{"formula": "BAs", "case": "neutral As vacancy in a sheet, 32-atom cell", "xc": "r2SCAN", "remark": "doubtful", "largest spin moment on one atom [μB]": 0.420}
{"formula": "FeSc2S4", "sg": "Fd-3m, no. 227", "xc": "MACE-MPA-0 (machine-learned potential)", "energy of formation [eV per atom]": -1.39}
{"formula": "Ga3PAs2", "sg": "P6_3mc, no. 186", "case": "(10-10) surface, t_film = 6.8 Å", "xc": "HSE06@PBE", "electron affinity [eV]": 3.54}
{"formula": "NbWSe2Te2", "sg": "P3m1, no. 156", "case": "neutral Se vacancy (VSe) (next to 3 Nb), pure-element reservoirs, 24-atom supercell", "xc": "PBE", "remark": "doubtful: it includes the strain energy of another functional's geometry", "defect formation energy [eV]": 2.37}
{"formula": "In2GaAlSb4", "sg": "Pmm2, no. 25", "xc": "PBEsol", "energy of formation [eV per atom]": -0.08}
{"formula": "HfSn2S6", "sg": "C2/m, no. 12", "xc": "PBE+D3(BJ)", "lattice constant a [Å]": 13.16, "lattice constant b [Å]": 3.639, "lattice constant c [Å]": 8.686, "density [g/cm³]": 5.008, "mean distance to the nearest neighbour [Å]": 2.559, "β of the conventional cell [°]": 104.2}
{"formula": "BiSbSeTe2", "sg": "R3m", "xc": "PBE+D3(BJ)", "volume [Å³ per atom]": 30.7}
{"formula": "SnO2", "case": "(100) film, ~7 Å thick, outermost O replaced by Se", "xc": "LDA", "work function [eV]": 5.09}
{"formula": "Ga2AlSb3", "sg": "Imm2, no. 44", "case": "(010) surface, t_film = 19.5 Å", "xc": "PBEsol", "electron affinity [eV]": 4.15}
{"formula": "corundum-type In2O3", "sg": "R-3c, no. 167", "case": "(0001) surface, t_film = 7.3 Å", "xc": "PBE", "remark": "doubtful: it includes the strain energy of another functional's geometry", "surface energy [J/m²]": 1.22}
{"formula": "Y3InP3N", "sg": "P4/mmm, no. 123", "xc": "PBEsol", "energy of formation [eV per atom]": -1.01}
{"formula": "In3P2Sb", "sg": "P3m1", "xc": "LDA", "calculated band gap [eV]": 0.00}
{"formula": "Pt4SSe3Te4", "sg": "P3m1, no. 156", "xc": "r2SCAN", "density of states within about 0.4 eV of the Fermi level [states/eV per atom]": 0.315}
{"formula": "zinc-blende GaSb", "sg": "F-43m, no. 216", "case": "neutral Ga vacancy (VGa), supercell of 32 atoms", "xc": "r2SCAN", "remark": "doubtful: the moment doesn't fit the electron count, so bands are partly filled on this k-mesh", "net spin moment of the cell [μB]": 0.678, "largest spin moment on one atom [μB]": 0.024}
{"formula": "HfSSe", "case": "neutral Se vacancy (VSe) in a sheet, supercell of 36 atoms", "xc": "HSE06", "remark": "doubtful: the k-mesh, or the interpolation on it, may be too coarse", "ionization potential [eV]": 4.81}
{"formula": "ordered Ga0.5Al0.5N", "sg": "P3m1, no. 156", "case": "Ge atom occupying an Al lattice site (GeAl) (site 2 of 3), sublattice concentration 1/12", "xc": "r2SCAN", "lattice constant a [Å]": 3.157, "lattice constant c [Å]": 15.34, "mean distance from the doped site to its 4 nearest neighbours [Å]": 1.946, "change in volume per atom [%]": 1.127}
{"formula": "PtNiGeSi", "sg": "Pmn2_1, no. 31", "case": "(100) surface, t_film = 3.5 Å", "xc": "PBEsol", "surface energy [J/m²]": 1.37}
{"formula": "willemite-II Si3N4", "sg": "I-43d, no. 220", "case": "C atom occupying a N lattice site (CN), sublattice concentration 1/16", "xc": "MACE-MPA-0 (machine-learned potential)", "substitution energy [eV]": 2.45}
{"formula": "ordered Ge0.5Sn0.5O2", "sg": "Cmmm, no. 65", "case": "(010) surface, t_film = 9.8 Å", "xc": "PBEsol", "ionization potential [eV]": 7.19}
{"formula": "In2GaN3", "sg": "P3m1", "case": "neutral Ga interstitial, 36-atom cell", "xc": "HSE06", "calculated gap between filled and empty levels [eV]": 0.000}
{"formula": "Zn2SiO4", "sg": "I-42d, no. 122", "case": "neutral Li at an interstitial site (Li_i), supercell of 28 atoms", "xc": "LDA", "calculated widest gap near the Fermi level [eV]": 2.692, "calculated gap between filled and empty levels [eV]": 0.000, "experiment": "undoped Zn2SiO4 (willemite, R-3): band gap = 5.4 eV"}
{"formula": "AgFeMo2O8", "sg": "P2", "case": "neutral O vacancy (site 1 of 4), 24-atom cell, from the pure elements", "xc": "PBE", "remark": "not the ground state", "defect formation energy [eV]": 2.67}
{"formula": "GeSi2", "sg": "P3m1, no. 156", "case": "As atom occupying a Si lattice site (AsSi) (site 1 of 8), sublattice concentration 1/32", "xc": "PBEsol", "substitution energy [eV]": 0.42}
{"formula": "Cs2LiVS4", "sg": "Fddd, no. 70", "case": "(100) surface, t_film = 5.8 Å", "xc": "MACE-MPA-0 (machine-learned potential)", "surface energy [J/m²]": 0.66}
{"formula": "MgSn3O4", "sg": "Pmm2, no. 25", "xc": "HSE06@PBE", "calculated band gap [eV]": 0.86}
{"formula": "Ca2Ge", "sg": "Pnma, no. 62", "xc": "PET-OMat-S (machine-learned potential)", "volume [Å³ per atom]": 28.3, "experiment": "Ca2Ge (P63mc): volume = 31.39 Å³/atom (diffraction)"}
{"formula": "VCoCu", "sg": "I4mm", "xc": "MACE-MPA-0 (machine-learned potential)", "volume [Å³ per atom]": 12.0}
{"formula": "TaSn2S5Se", "sg": "P3m1, no. 156", "case": "I atom occupying a S lattice site (IS) (site 4 of 5), sublattice concentration 1/20", "xc": "SevenNet-l3i5 (machine-learned potential)", "remark": "doubtful: it includes the strain energy of another functional's geometry", "substitution energy [eV]": -0.16}
{"formula": "β-Li2SO4", "sg": "P2_1/c, no. 14", "case": "(001) surface, t_film = 8.0 Å", "xc": "LDA", "calculated smallest direct gap [eV]": 5.713}
{"formula": "ordered GaP0.5As0.5", "sg": "R3m, no. 160", "xc": "PBEsol", "calculated widest gap near the Fermi level [eV]": 0.956, "calculated gap between filled and empty levels [eV]": 0.956, "experiment": "GaP0.5As0.5 (alloy, F-43m): band gap = 2.05 eV"}
{"formula": "ZrSnSSe3", "sg": "Cm", "case": "sheet, 2 layers", "xc": "HSE06@PBE", "calculated band gap [eV]": 1.42}
{"formula": "GaBi", "sg": "P4/nmm, no. 129", "case": "(100) surface, t_film = 9.3 Å", "xc": "PBEsol", "remark": "doubtful: it includes the strain energy of another functional's geometry", "surface energy [J/m²]": 0.53}